DFT results

Ga$_{2}$Ag (space group P4/mmm, tetragonal), neutral silver vacancy, gallium-rich, 24 atoms/cell by DFT-LDA (remark: doubtful: it includes the strain energy of another functional's geometry) → defect formation energy 0.78 eV
CuAgF$_{4}$ (space group P2$_{1}$/c, monoclinic), atomically thin sheet, 2-layer slab by PBE+D3(BJ) (remark: doubtful: the gap is so narrow that the bands may be crossed or inverted) → calculated band gap 0.05 eV
Ga3Al2Sb5 (space group Imm2) by PET-OMAD-S (machine-learned potential) → heat of formation -0.12 eV atom⁻¹
Ta2O5 (space group Cmmm), (010) surface, 6.5 Å film by PBE0@PBE → calculated band gap 4.45 eV; vs measured: Ta2O5 (phase not stated): band gap 4.0 eV (n-type)
(0001) alpha-bismuth surface, 11.6 Å slab by DFT (PBEsol) → surface formation energy 0.29 J/m2; vs measured: Bi (phase not stated): mean surface energy 0.55 J/m² (523 K, approximate value)
B33 NiZr (space group Cmcm, orthorhombic), manganese dopant on a nickel site, 25% Mn doping by DFT (PBE) → DOS within ~0.4 eV of E$_{F}$ 0.989 states/eV per atom
B2 ZnMn, gallium dopant on a zinc site, site fraction 1/16 by r2SCAN+rVV10 (remark: doubtful: it includes the strain energy of another functional's geometry) → substitution energy E$_{sub}$ -0.08 eV
AlN (space group F-43m), Cd substituting for Al, 1 in 27 by PBE+D3 (remark: doubtful: a missing or small moment may come from starting with too little spin, or none) → net magnetic moment of the simulation cell (spin only) 0.000 μ_B, maximum spin magnetic moment on a single atom 0.000 μ_B
ordered TiGe$_{0.75}$Si$_{1.25}$ (space group C2, monoclinic), antimony dopant on a silicon site (next to 3 Ge, 2 Si and 5 Ti), 6.67% Sb doping by DFT (PBEsol) → DOS within ~0.4 eV of E$_{F}$ 0.347 states/eV per atom
CuLaBaBO$_{5}$ (space group P4bm, tetragonal), indium dopant on a copper site, site fraction 1/4 by DFT (PBEsol) → a-axis length 5.624 Å, lattice constant c 7.454 Å, mean distance between the dopant and its 4 nearest neighbours 2.069 Å, volume change per atom 2.847 %
(0001) TlMo$_{3}$Te$_{3}$ surface (space group P6$_{3}$/m, hexagonal), 4.6 Å slab by SevenNet-l3i5 (machine-learned potential) → surface formation energy 0.61 J/m2
ordered Mo$_{0.5}$W$_{0.5}$O$_{3}$ (space group P4mm, tetragonal), vanadium dopant on a molybdenum site, site fraction 1/4 by HSE03 → calculated largest gap near E$_{F}$ 0.602 eV, calculated E$_{LUMO}$ − E$_{HOMO}$ 0.000 eV, net magnetic moment of the simulation cell (spin only) 0.999 μ_B, maximum spin magnetic moment on a single atom 0.107 μ_B
(110) zirconium silicate surface (space group I4$_{1}$/amd, tetragonal), 7.0 Å slab by HSE06@PBE → CBM depth below vacuum 2.84 eV
(11$\bar{2}$0) GaInAsSb surface (space group R3m, rhombohedral), 8.8 Å slab by PBEsol+D3(BJ) → CBM depth below vacuum 4.04 eV
poitevinite (H$_{2}$CuSO$_{5}$), atomically thin sheet, 2-layer slab by PBE+D3(BJ) → valence band maximum below the vacuum level 7.00 eV
NiCoSi$_{4}$ (space group R$\bar{3}$m, rhombohedral), neutral cobalt-on-nickel antisite, periodic cell with 48 atoms by DFT (PBEsol) → DOS within ~0.4 eV of E$_{F}$ 0.221 states/eV per atom
boron subphosphide (space group R$\bar{3}$m, rhombohedral), neutral phosphorus-on-boron antisite (next to 5 B and 1 P), periodic cell with 28 atoms by r2SCAN meta-GGA → calculated largest gap near E$_{F}$ 1.676 eV, calculated E$_{LUMO}$ − E$_{HOMO}$ 0.000 eV; vs measured: undoped B6P (rhombohedral, R-3m): band gap 3.4 eV (298 K, indirect)
(100) barium monosilicide surface (space group Cmcm, orthorhombic), 9.9 Å slab by r2SCAN meta-GGA → average nearest-neighbor distance 2.886 Å, vertical distance between the film's topmost and bottommost nuclei 7.925 Å, minimum nearest-neighbour distance 2.433 Å
VNbN$_{2}$ (space group P$\bar{6}$m2, hexagonal), zirconium dopant on a niobium site, 25% Zr doping by r2SCAN meta-GGA (remark: doubtful) → DOS within ~0.4 eV of E$_{F}$ 0.286 states/eV per atom
B20 BeAu by r2SCAN meta-GGA → mean atomic volume 12.9 Å³/atom; vs measured: volume 12.71 Å³/atom (diffraction)
(001) Na$_{2}$KSbS$_{4}$ surface (space group I$\bar{4}$2m, tetragonal), 11.7 Å slab by DFT (PBEsol) → average nearest-neighbor distance 2.585 Å, vertical distance between the film's topmost and bottommost nuclei 10.18 Å, minimum nearest-neighbour distance 2.339 Å
HgMg3S2Se2 (space group P3m1), (11-20) surface, 6.2 Å film by DFT (PBEsol) → valence band maximum below the vacuum level 5.92 eV
Nb$_{2}$Ti$_{2}$CN$_{3}$ (space group I4/mmm, tetragonal) by DFT-LDA → heat of formation -1.58 eV atom⁻¹
ordered SnS$_{0.5}$Se$_{0.5}$, atomically thin sheet by HSE06 hybrid DFT (remark: doubtful: the k-points may have missed a band edge, or a crossing of bands) → calculated band gap 1.56 eV